Calculated properties

- PdPtIn2 (20-21) [P-3m1]: r²SCAN work function 4.21 eV
- Tl2Ta4O11 [R-3c]: HSE06 net moment 0.00 μB/atom
- IrSbO3 [R-3]: r2SCAN+rVV10 net moment 0.00 μB/atom
- Ba2Pt4CuSb3 [P-4m2]: r²SCAN volume 23.1 Å³/atom
- orthorhombic Zr3N4: r²SCAN calculated least direct gap 1.46 eV; vs experiment: Zr3N4 (cubic (c-Zr3N4), I-43d): band gap 1.6 eV
- LiScHf4Zr15O39 [P1]: HSE06 calculated least direct gap 2.17 eV
- NaLiCdSnS4 (20-1) [P2/c]: r2SCAN+rVV10 semilocal electron affinity 3.88 eV, semilocal ionisation energy 5.55 eV
- Al4Si33C36 [P3m1]: DD-r2SCANH calculated band gap 2.93 eV
- RaPdSi [P2_1/c]: r²SCAN shear modulus 20 GPa, Young's modulus 53 GPa
- La2Zr2O7 [Fd-3m]: r²SCAN volume 14.4 Å³/atom; vs experiment: volume 14.35 Å³/atom (diffraction)
- Sc3Ga4Al7 [P4/mmm]: r²SCAN energy of formation -0.39 eV/atom
- MgIn2Al6As8Te [Cmc21]: r²SCAN energy of formation -0.59 eV/atom
- LaMgBePN4 [P1], gap: HSE06, wavelength: 589, thickness: 500: r2SCAN with independent particles and HSE06's gap, where absorption reaches 1 per μm (remark: by direct transitions alone, 0.24 eV above the indirect gap) photon energy at which absorption reaches 1 per μm 3.96 eV
- ZnSn3O7 [Cc]: r²SCAN volume 11.7 Å³/atom
- BaSiSe3 [Pnma]: r²SCAN density 4.74 g/cm³, energy above competing phases 49 meV/atom, cohesive energy 4.16 eV/atom
- In3SbS2 (111) [Pmn2_1]: r2SCAN+rVV10 surface energy 0.45 J/m2
- Mg2ReB4F [R-3m]: r²SCAN volume 9.7 Å³/atom
- ordered InTe0.25Se0.75 [P3m1]: r2SCAN+rVV10 volume 30.9 Å³/atom
- Sr16PdSn7O32 [P2/m], temperature: 300: PET-OMAD, anharmonic (SCPH), on a structure that the potential relaxed and DFT didn't lowest static frequency in the superlattice at 300 K by SCPH in a learned potential 9 cm⁻¹, static frequency of the softest mode that doubles the cell at 300 K by SCPH in a learned potential 45 cm⁻¹, anharmonicity σ, with zero-point motion, at 300 K by SCPH in a learned potential 0.23, vibrational free energy at 300 K by SCPH in a learned potential 13.3 meV per atom, anharmonicity σ, without zero-point motion, at 300 K by SCPH in a learned potential 0.23
- BaCaGe [Pnma]: r²SCAN volume 33.3 Å³/atom
- NaNb4O5Cl [P4/mmm]: r²SCAN bulk modulus 123 GPa
- Cd3In3As2PSe3 [Cm]: r²SCAN bulk modulus 56 GPa
- Mg4Ti3O10 [P-1]: HSE06 calculated band gap 4.60 eV
- MoTe [P6_3/m]: r²SCAN density 6.37 g/cm³, energy above competing phases -12 meV/atom, cohesive energy 4.23 eV/atom
- Nb3Te2Br4 (101) [P-1]: r2SCAN+D4 surface energy 0.19 J/m2
- YHfAu5 [P4/nmm]: r²SCAN shear modulus 42 GPa, Young's modulus 115 GPa
- LaNiSi [P2_13]: r²SCAN density 6.21 g/cm³, energy above competing phases -22 meV/atom, cohesive energy 5.18 eV/atom, states at Fermi level 0.88 per eV per atom
- Mg11Fe4O15 [Immm]: r²SCAN density 4.27 g/cm³, energy above competing phases 72 meV/atom, cohesive energy 5.16 eV/atom
- 1T-PdTe2: r²SCAN density 7.99 g/cm³, energy above competing phases -54 meV/atom, cohesive energy 3.21 eV/atom, states at Fermi level 0.47 per eV per atom; vs experiment: density 8.3 g/cm³ (Cd(OH)2 (C6) type, single crystal, X-ray density)
- Zr2GaSi2Sb [Cmcm]: r²SCAN shear modulus 81 GPa, Young's modulus 197 GPa
- Nb6PtCd [Pm-3]: r²SCAN shear modulus 78 GPa, Young's modulus 205 GPa
- TaO [C2/m], (201) surface: r²SCAN surface energy 1.40 J/m2